Calculated properties

ordered W0.5Mo2.5Nb (I4/mmm, tetragonal) by HSE06 → ΔE_f -0.11 eV per atom
CdZn3Se2Te2 (R3m), +0.75% uniaxial strain along [11-20] by HSE06 → cell volume per atom 27.6 Å^3/atom
Ba1 Ge2 Ni1 Sn1 (I4mm, tetragonal) by LDA → near-Fermi-level density of states (DOS, window half-width ≈ 0.2 eV) 0.417 states/eV per atom
Al1 H1 P1 Rb1 (P6_3mc, hexagonal) by PET-OMat-S (machine-learned potential) → polycrystalline shear modulus in the Voigt-Reuss-Hill approximation 23.31 GPa, isotropic Young's modulus in the Voigt–Reuss–Hill (VRH) scheme 57.29 GPa, elastic constant C11 80.00 GPa, elastic constant C12 29.03 GPa, elastic constant C13 14.80 GPa, elastic constant C33 51.53 GPa
Sr2PtH4 (I4/mmm) by optB88-vdW → cell volume per atom 14.8 Å^3/atom
Cl4 Cs2 I2 Te1 (I4/mmm, tetragonal), pressurized to 4.5 GPa by r2SCAN → cell volume per atom 30.9 Å^3/atom
1T-hafnium disulphide, -0.75% (0001) biaxial strain by GW (G0W0 from r²SCAN) → computed bandgap 2.12 eV [experiment: unstrained HfS2 (1T, CdI2-type, P-3m1): band gap 1.99 eV (300 K, optical absorption)]
La3 Se6 Y1 (P3m1, trigonal) by MACE-MPA-0 (machine-learned potential) → ΔE_f -1.92 eV per atom
Ir3 Ta1 (P6_3/mmc, hexagonal) by LAK → computed bandgap 0.00 eV
Al3 Ge2 La3 Rh1 (P-62m, hexagonal) by HSE06 → near-Fermi-level density of states (DOS, window half-width ≈ 0.2 eV) 0.227 states/eV per atom
ordered Cd0.25Hg0.75S0.75Se0.25 (R3m, rhombohedral) by r2SCAN (remark: without LO-TO splitting) → highest Γ-point phonon frequency 278 cm-1
ordered CsK0.5Rb0.5Se (P-4m2, tetragonal) by PBEsol → Debye characteristic temperature from elastic data 118.8 K
Ag1 Sc1 Zn2 (Fm-3m, cubic) by LDA → cell volume per atom 15.3 Å^3/atom
La4CuIn3 (Pmm2) by PBEsol → ΔE_f -0.34 eV per atom
Ge1 H1 In1 Sr1 (P3m1, trigonal) by HSE06 (remark: without LO-TO splitting) → highest Γ-point phonon frequency 1080 cm-1
Y2TeS (R-3m) by optB88-vdW → near-Fermi-level density of states (DOS, window half-width ≈ 0.2 eV) 0.375 states/eV per atom, avg. Fermi velocity v_F 3.610 10⁵ m/s
ordered GaP0.8As0.2 (R3m, rhombohedral) by PBEsol (remark: without LO-TO splitting) → highest Γ-point phonon frequency 378 cm-1
As2 Ga4 Se1 Sn1 (I-42m, tetragonal) by PBEsol → cell volume per atom 24.6 Å^3/atom
C1 Ni2 (P-62m, hexagonal) by AM05 (remark: doubtful: it includes the strain energy of another functional's geometry) → ΔE_f 0.30 eV per atom
Al2 Ga3 P6 Tl1 (P3m1, trigonal) by GFN1-xTB (tight binding) (remark: without LO-TO splitting) → highest Γ-point phonon frequency 399 cm-1
Ba2 Ge1 Pb1 (C2, monoclinic) by PBEsol → cell volume per atom 36.0 Å^3/atom
Cu1 O6 Sc3 (P-1, triclinic), +3% (010) biaxial strain by r2SCAN → cell volume per atom 11.3 Å^3/atom
ordered Cd0.8Mg0.2S0.8Se0.2 (R3m, rhombohedral), +1.6% (11-20) biaxial strain by PBEsol (remark: without LO-TO splitting) → highest Γ-point phonon frequency 350 cm-1
C1 Si3 Sn1 (Cm, monoclinic) by LAK (remark: doubtful: it includes the strain energy of another functional's geometry) → alloy formation enthalpy from the Cm parent compounds Sn2Si3 and C2Si3 -37.09 meV per atom